## MnP-type tungsten phosphide (space group Pnma, No. 62)
rev-vdW-DF2 results
remark: not checked against measurements
ΔH$_f$ (from solid W and black phosphorus): -0.39 eV per atom

## α-boron oxide (space group P3$_1$21, No. 152)
rev-vdW-DF2 results
remark: not checked against measurements; has imaginary modes
ΔH$_f$ (from α-boron and O₂ gas): -2.48 eV per atom

## spinel cobalt(II,III) oxide
optB88-vdW//rev-vdW-DF2 results
remark: not checked against measurements; open d shells are described poorly without a U
ΔH$_f$: -1.27 eV per atom
measured: formation enthalpy = -892 kJ/mol (298 K, thermochemical tables)

## Sc$_5$Si$_3$ (space group P6$_3$/mcm, No. 193)
RPBE//rev-vdW-DF2 results
ΔH$_f$: -0.75 eV per atom
measured: formation enthalpy = -719.1 kJ/mol, or -0.9316 eV/atom (solute-solvent drop calorimetry at 1473 K)

## titanium diboride (space group P6/mmm, No. 191)
RPBE on rescaled r²SCAN geometries results
ΔH$_f$: -1.03 eV per atom
measured: formation enthalpy = -1.13 eV/atom (298 K, calorimetry)

## beta-diniobium nitride (space group P$\bar{3}$1m, No. 162)
r²SCAN+rVV10//rev-vdW-DF2 results
remark: not checked against measurements
ΔH$_f$: -1.10 eV per atom
measured: formation enthalpy = -255.6 kJ/mol (298.15 K, combustion bomb calorimetry)

## high-temperature trivanadium pentoxide (space group C2/c, No. 15)
rev-vdW-DF2 results
remark: not checked against measurements; open d shells are described poorly without a U
ΔH$_f$: -2.48 eV per atom
measured: V3O5 (P2/c): formation enthalpy = -1933 kJ/mol (298 K)

## Hf5Si4 (space group P41212)
RPBE//rev-vdW-DF2 results
ΔH$_f$: -0.77 eV per atom

## Hf$_2$Zn (space group I4/mmm, No. 139)
RPBE//rev-vdW-DF2 results
remark: not checked against measurements
ΔH$_f$: -0.17 eV per atom

## iridium monoboride (space group Cmcm, No. 63)
RPBE//rev-vdW-DF2 results
remark: not checked against measurements
ΔH$_f$: -0.23 eV per atom

## dititanium nitride (space group P4$_2$/mnm, No. 136)
r2SCAN results
ΔH$_f$: -1.45 eV per atom
measured: formation enthalpy = -397.4 kJ/mol (handbook value quoted as experimental)

## RuAl (space group Pm-3m)
RPBE on rescaled r²SCAN geometries results
ΔH$_f$: -0.64 eV per atom
measured: formation enthalpy = -124.1 kJ/mol (powder, direct synthesis calorimetry)

## tantalum nitride (space group P$\bar{6}$m2, No. 187)
RPBE on r²SCAN geometries results
ΔH$_f$: -0.94 eV per atom
measured: TaN (phase not stated): formation enthalpy = -58.2 kcal/mol (298 K)

## iridium monosilicide (space group Pnma, No. 62)
RPBE on rescaled r²SCAN geometries results
ΔH$_f$: -0.68 eV per atom
measured: formation enthalpy = -128.8 kJ/mol (powder, high-temperature direct synthesis calorimetry)

## fluorite-type niobium dihydride (space group Fm$\bar{3}$m, No. 225)
r²SCAN+rVV10//rev-vdW-DF2 results
remark: not checked against measurements
ΔH$_f$: -0.29 eV per atom

## niobium tetrachloride (space group C2/m, No. 12)
r²SCAN+rVV10//rev-vdW-DF2 results
remark: not checked against measurements
ΔH$_f$: -1.62 eV per atom
measured: formation enthalpy = -694.5 kJ/mol (298 K)

## NbC (space group Fm-3m)
optB86b-vdW on r²SCAN geometries results
ΔH$_f$ (against diamond): -0.65 eV per atom

## hexagonal pentatitanium trisilicide
r²SCAN+rVV10//rev-vdW-DF2 results
ΔH$_f$: -0.83 eV per atom
measured: formation enthalpy = -580 kJ/mol, or -0.7514 eV/atom (298 K)

## Nb$_3$B$_2$ (space group P4/mbm, No. 127)
RPBE//rev-vdW-DF2 results
remark: not checked against measurements
ΔH$_f$: -0.66 eV per atom

## B31 nickel monosilicide
r²SCAN+rVV10//rev-vdW-DF2 in VASP results
ΔH$_f$: -0.48 eV per atom
measured: formation enthalpy = -20.5 kcal/mol (298 K, listed as formation energy)

## Ti3P-type Nb$_3$Si (space group P4$_2$/n, No. 86)
rev-vdW-DF2 results
ΔH$_f$: -0.42 eV per atom

## Ni$_3$Si$_2$ (space group Cmcm, No. 63)
optB88-vdW//rev-vdW-DF2 results
ΔH$_f$: -0.43 eV per atom
measured: Ni3Si2 (orthorhombic, Cmc21): formation enthalpy = -224 kJ/mol, or -0.464 eV/atom (298 K)

## titanium carbide (space group Fm$\bar{3}$m, No. 225)
RPBE on r²SCAN geometries results
ΔH$_f$ (against diamond): -0.88 eV per atom

## tantalum diboride (space group P6/mmm, No. 191)
r2SCAN results
ΔH$_f$: -0.68 eV per atom
measured: formation enthalpy = -50 kcal/mol (298 K)

## Sc$_2$Al (space group P6$_3$/mmc, No. 194)
r²SCAN+rVV10//rev-vdW-DF2 results
remark: counts from a magnetic state of an element, which rev-vdW-DF2 finds nonmagnetic
ΔH$_f$: -0.39 eV per atom

## vanadium tetraphosphide (space group C2/c, No. 15)
r²SCAN+rVV10//rev-vdW-DF2 results
remark: not checked against measurements
ΔH$_f$ (from solid V and black phosphorus): -0.44 eV per atom

## scandium trialuminide (space group Pm$\bar{3}$m, No. 221)
PBEsol on rescaled r²SCAN geometries results
ΔH$_f$: -0.47 eV per atom
measured: formation enthalpy = -174 kJ/mol (L12 ordered cubic, 300 K)

## beta-RuP4 (space group P-1)
optB88-vdW//rev-vdW-DF2 results
remark: not checked against measurements
ΔH$_f$ (from solid Ru and black phosphorus): -0.45 eV per atom

## dicobalt phosphide (space group Pnma, No. 62)
RPBE//rev-vdW-DF2 results
remark: not checked against measurements; a lower electronic state may exist
ΔH$_f$ (from solid Co and black phosphorus): -0.47 eV per atom

## c-hafnium(IV) nitride
RPBE//rev-vdW-DF2 results
remark: not checked against measurements
ΔH$_f$: -1.30 eV per atom

## Nb5N6 (space group P63/mcm)
rev-vdW-DF2 results
remark: not checked against measurements
ΔH$_f$: -1.26 eV per atom

## anti-CdI2-type Ti2O (space group P-3m1)
rev-vdW-DF2 results
remark: not checked against measurements
ΔH$_f$: -1.94 eV per atom